At the PET-OMat-S (machine-learned potential) level, Y2Pt2Au (#71) shows a Hill shear modulus of 30.32 GPa, an isotropic Young's modulus in the Voigt–Reuss–Hill (VRH) scheme of 83.21 GPa, a Poisson's ratio (Voigt–Reuss–Hill average) of 0.372, a longitudinal sound velocity vl (polycrystalline) of 3.554 km s⁻¹, a shear sound speed (polycrystalline) of 1.603 km s⁻¹ and a Debye temperature from elastic constants of 193.5 K.

At the r2SCAN level, ScAlN2 (#166) (at 8 GPa) shows a computed lowest direct bandgap of 2.987 eV.

According to PBEsol, HfZr5C3N3 (#156) (on the lattice of HfNb5C3N3) has a phonon-induced electrical resistivity parallel to the basal plane at room temperature of 21.62 μΩ-cm, a c-axis electron-phonon resistivity at room temperature of 15.87 μΩ-cm, an EPC constant λ of 0.320 and an electron mean free path at room temperature of 10.52 nm.

At the SevenNet-l3i5 (machine-learned potential) level, Ba2SrPbPt2O6 (#8) (+0.8% biaxial strain in the (010) plane) shows a V/N of 17.4 A^3/atom.

At the HSE06 level, Ba3MgO (#221) (+1% biaxial strain in the (001) plane) shows a V/N of 35.2 A^3/atom.

According to r2SCAN+rVV10, MgMoSe4 (#15) (+3% biaxial strain in the (010) plane) has a unit cell dimension a of 7.645 Å, a cell parameter along the b axis of 15.01 Å, a unit cell dimension c of 6.415 Å, a ρ_calc of 4.796 g cm⁻³, a nearest-neighbor distance averaged over all atoms of 2.454 Å and a minimum first-shell distance around Mo of 2.301 Å.

According to MACE-MPA-0 (machine-learned potential), Zr3N (#167) has a lowest q = 0 optical phonon frequency ν_opt (minus sign if imaginary) of 91.37 cm^-1.

According to r2SCAN, LaZrTaO6 (#163) has an electron effective mass of 1.87 m0.

According to PBEsol, Mg2Au4Se5S3 (P1) has an electron effective mass of 0.66 m0.

According to r2SCAN+D3(BJ)-ATM, CdSnPAs (#24) (-1% biaxial strain in the (100) plane) has an energy relative to the unstrained structure of 1.342 meV/atom and an avg. in-plane stress (+ = tension) of -0.817 GPa.

According to PBEsol, ZrSi2 (Cmcm) (-3% biaxial strain in the (001) plane, other dimensions held) (remark: without LO-TO splitting) has a top zone-centre optical mode of 471 cm^-1.

At the PET-OMAD-S (machine-learned potential) level, CsGaAsH (#156) shows an E_form of -0.38 eV/atom.

According to TASK, Ni2SiO4 (Fd-3m) (-1.5% biaxial strain in the (111) plane) has a max. atomic spin moment ms of 1.674 μB. As measured, unstrained Ni2SiO4 (Pnma) has an ordered moment of 2.03 μB (for Ni, 2 K, neutron powder diffraction).

According to PBEsol, RbLiZrF6 (#149) has a K0 of 24 GPa.

At the TASK level, TaV2MoO6 (#146) (at 5 GPa) (remark: doubtful) shows a computed energy band gap of 1.03 eV.

At the r2SCAN level, Pd8Ga (#139) shows a computed energy band gap of 0.00 eV.

At the PBEsol level, CsRb2KH4 (#65) shows a mean clamped-ion dielectric constant of 3.049 and an orientationally averaged refractive index in the long-wavelength limit of 1.746.

According to PBEsol, In2Al3As3P2 (#44) (remark: without LO-TO splitting) has a top zone-centre optical mode of 409 cm^-1.

According to PBEsol, cubic CaFeO3 (#221) (on the lattice of SrFeO3) has a computed energy band gap of 0.00 eV.

At the Stillinger-Weber (force field) level, HgZn4Te5 (#119) (remark: without LO-TO splitting) shows a top zone-centre optical mode of 276 cm^-1.

According to PET-OMAD-S (machine-learned potential), Sc2InAl2N5 (#12) has a lowest q = 0 optical phonon frequency ν_opt (minus sign if imaginary) of 168.0 cm^-1, a κl,avg (300 K) of 7.767 W/(m·K) and a lattice thermal conductivity (κxx + κyy + κzz)/3 at room temperature with one isotope per element of 7.771 W/(m·K).

At the HSEsol+SOC level, CdPbGeO4 (#26) (remark: doubtful) shows a computed energy band gap of 0.40 eV.

According to HSE12, La2MnO4 (#139) has a net magnetization of 0.00 μ_B/atom.

At the HSE12s level, InAl3N2As2 (#156) (remark: without LO-TO splitting) shows a top zone-centre optical mode of 717 cm^-1.

According to r2SCAN, FrCs3Cl4 (#65) has a static εr of 5.5.

According to HSE06, Sc2AlN (#194) has a DOS within ~0.2 eV of EF of 0.423 states/eV per atom, a Hill shear modulus of 86.54 GPa, an isotropic Young's modulus in the Voigt–Reuss–Hill (VRH) scheme of 207.9 GPa, an elastic stiffness coefficient c11 of 232.9 GPa, an elastic stiffness coefficient c12 of 60.57 GPa and an elastic stiffness coefficient c13 of 53.42 GPa.

At the LDA level, Cu3Zn2Al (Cmmm) (on the lattice of Au3Zn2Al) shows a computed energy band gap of 0.00 eV.

At the r2SCAN level, InAl2BP4 (#38) shows an E_form of -0.32 eV/atom.

At the LDA level, Al7As5Sb2 (R3m) (remark: doubtful: it includes the strain energy of another functional's geometry) shows an E_form of -0.38 eV/atom.

At the r2SCAN level, RhPt3 (#47) shows a unit cell dimension a of 2.763 Å, a cell parameter along the b axis of 3.903 Å, a unit cell dimension c of 5.529 Å, a ρ_calc of 19.17 g cm⁻³ and a nearest-neighbor distance averaged over all atoms of 2.733 Å.

At the PBEsol level, ZrGa2Al (#119) (remark: without LO-TO splitting) shows a top zone-centre optical mode of 277 cm^-1.

According to PET-OMat-S (machine-learned potential), Ta2InC (#160) (remark: without LO-TO splitting) has a top zone-centre optical mode of 661 cm^-1.